Computed values

| compound | symmetry | method | remark | result | observed |
|---|---|---|---|---|---|
| Rb4Ge(P2Se6)2 | Pca21 | optB88-vdW | - | a 14.214 Å; b-axis length 7.271 Å; c lattice constant 24.440 Å | a = 14.188, b = 7.357, c = 24.291 Å (293 K, diffraction, on the paper's own axes) |
| 1T-CrTe2 | - | r²SCAN+D4 | - | a 3.840 Å; c lattice constant 6.127 Å | a = 3.79, c = 6.1 Å (1T, quoted from earlier experiment) |
| Mg3Sb2 | P-3m1 | BEEF-vdW | - | a 4.619 Å; c lattice constant 7.337 Å | a = 4.573, c = 7.229 Å (trigonal A-type La2O3 structure, 298 K) |
| alpha-MnSO4 | - | DFT (LDA) | - | a 5.236 Å; b-axis length 7.952 Å; c lattice constant 6.551 Å | a = 5.267, b = 8.046, c = 6.848 Å (diffraction, on the paper's own axes) |
| K2ReH9 | P-62m | DFT (LDA) | - | a 9.248 Å; c lattice constant 5.351 Å | a = 9.61, c = 5.51 Å (single crystal, X-ray diffraction) |
| Na2Ta4O11 | R-3c, #167 | rVV10 | - | a 6.293 Å; c lattice constant 37.075 Å | a = 6.209, c = 36.609 Å (natrotantite) |
| hashemite (BaCrO4) | - | DFT (r2SCAN) | - | a 9.149 Å; b-axis length 5.535 Å; c lattice constant 7.360 Å | a = 9.117, b = 5.526, c = 7.335 Å (powder X-ray diffraction at ambient conditions, on the paper's own axes) |
| hexagonal LaBr3 | P63/m, #176 | vdW-DF3-opt2 | - | a 7.912 Å; c lattice constant 4.498 Å | a = 7.97, c = 4.51 Å (Y(OH)3 type) |
| Na2Ti2As2O | I4/mmm, #139 | rVV10 | - | a 4.085 Å; c lattice constant 15.308 Å | a = 4.07, c = 15.288 Å |
| L12 FePd3 | Pm-3m | r²SCAN+D3 | - | a 3.840 Å | a = 3.851 Å (cP4, L1_2 type) |
| K2SO4 | Pnma, #62 | vdW-DF2 | - | a 7.540 Å; b-axis length 5.862 Å; c lattice constant 10.198 Å | a = 7.429, b = 5.73, c = 10.01 Å (100 K, diffraction, on the paper's own axes) |
| spinel MnCr2S4 | Fd-3m, #227 | B3LYP | - | a 10.268 Å | a = 10.129 Å (spinel) |
| kesterite-type Cu2ZnGeS4 | - | r²SCAN+D4 | - | a 5.285 Å; c lattice constant 10.483 Å | a = 5.342, c = 10.51 Å (X-ray diffraction) |
| C14 YOs2 | - | r²SCAN+D4 | - | a 5.261 Å; c lattice constant 8.894 Å | a = 5.307, c = 8.79 Å (hexagonal Laves C14, MgZn2-type, 300 K, powder XRD) |
| Pb3(B3O7)(NO3) | Pnma, #62 | RPBE | it relaxed far from the starting structure | a 10.934 Å; b-axis length 8.355 Å; c lattice constant 11.710 Å | a = 10.348, b = 7.891, c = 11.212 Å (293 K, diffraction, on the paper's own axes) |
| normal spinel ZnFe2O4 | - | PBE+U | - | a 8.548 Å | a = 8.4 Å (spinel, 293 K) |